DFT results

At the PBE level, AuSn (Pnma, #62) (remark: doubtful: it includes the strain energy of another functional's geometry) shows a formation enthalpy of -0.1 eV atom⁻¹. In the lab, AuSn (P63/mmc) shows a formation enthalpy of -30.5 kJ/mol, or -0.158 eV per atom (at 273 K, by metal solution calorimetry).
At the PET-OMat-S (machine-learned potential) level, AuCu2InSn2 (I4mm, #107) shows a cell volume per atom of 20 A^3/atom.